First-principles data

Q: What does PBE+D3(BJ) give for 1T-hafnium disulfide ((0001) in-plane biaxial strain of +3%, no out-of-plane cell relaxation) (remark: without LO-TO splitting)?
A: The highest Γ-point phonon frequency is 315 cm⁻¹.
In experiments on unstrained HfS2 (1T, P-3m1), the highest zone-centre phonon is 340.2 cm⁻¹ (300 K, Raman scattering).

Q: What does PET-OMat-S (machine-learned potential) give for Ir$_{3}$Co$_{5}$ (space group #35) (remark: without LO-TO splitting)?
A: The highest Γ-point phonon frequency is 230 cm⁻¹.

Q: What does SevenNet-l3i5 (machine-learned potential) give for Al2LuScO6 (space group P-6m2) (remark: without LO-TO splitting)?
A: The highest Γ-point phonon frequency is 801 cm⁻¹.

Task: estimate the PBE result for ZnTe (space group F-43m) (remark: without LO-TO splitting).
Answer: highest Γ-point phonon frequency 168 cm⁻¹
Experimentally, ZnTe (F-43m) has a highest zone-centre phonon of 176.8 cm⁻¹ (inelastic neutron scattering at room temperature).

Task: estimate the GFN1-xTB (tight binding) result for NbW$_{3}$S$_{2}$Se$_{6}$ (space group #6) (remark: without LO-TO splitting).
Answer: highest Γ-point phonon frequency 410 cm⁻¹

Task: estimate the PBEsol result for Ga2O3 (space group R3m) (on the lattice of Al2O3) (remark: without LO-TO splitting).
Answer: highest Γ-point phonon frequency 857 cm⁻¹
In experiments on unstrained Ga2O3 (β, C2/m), the highest zone-centre phonon is 766.7 cm⁻¹ (298 K, Ag(10), highest Raman-active mode).

Task: estimate the PET-OMat-S (machine-learned potential) result for K$_{2}$LiInCl$_{6}$ (space group #123) (remark: without LO-TO splitting).
Answer: highest Γ-point phonon frequency 307 cm⁻¹

Q: What does PBEsol give for Ni$_{2}$HgGe (space group #225) (remark: without LO-TO splitting)?
A: The highest Γ-point phonon frequency is 176 cm⁻¹.